Calculated properties

Crystal  Space group  System  Theory  Result  measured
Ca2PbZrO6  R3  (01-12) surface  r2SCAN  E_surf 1.05 J/m2  -
Ba2Y3Ge4  Pnma  (010) surface  r2SCAN  E_vac − E_VBM 3.63 eV  -
211 MAX phase Ta2AlC  -  (10-11) facet  r2SCAN  E_surf 2.52 J/m2  -
Tl2GeO3  R-3m, no. 166  ISPIN = 1  HSE06  computed bandgap energy 3.55 eV  -
CsSnTe2  P-1, no. 2  -  r²SCAN+rVV10  computed bandgap energy 1.13 eV  -
La47MgNi15O  Cm, no. 8  -  r2SCAN  V/N 30.2 Å^3/atom  -
Zn2Be8PoTe9  Cm, no. 8  -  r²SCAN+rVV10  ρ 5.46 g/cm³; energy relative to competing phases 22 meV per atom; E_coh 3.40 eV/atom  -
CsY10Ni8Bi8Te4  Pm  -  r²SCAN+rVV10  bulk modulus K 43 GPa  -
Tl2CuVSe4  P2/c, no. 13  -  r²SCAN+rVV10  total magnetic moment per atom 0.00 Bohr magnetons per atom  -
NaLaVO4  P4/nmm  -  HSE06  computed smallest direct gap 3.14 eV  -
Sc4SbO4(AsO4)3  P-4m2, no. 115  -  r2SCAN  formation enthalpy -2.42 eV/atom  -
Al2Se3  Cc  -  DD-RSH-CAM  computed fundamental gap at the DD-RSH-CAM level 3.57 eV  band gap 3.1 eV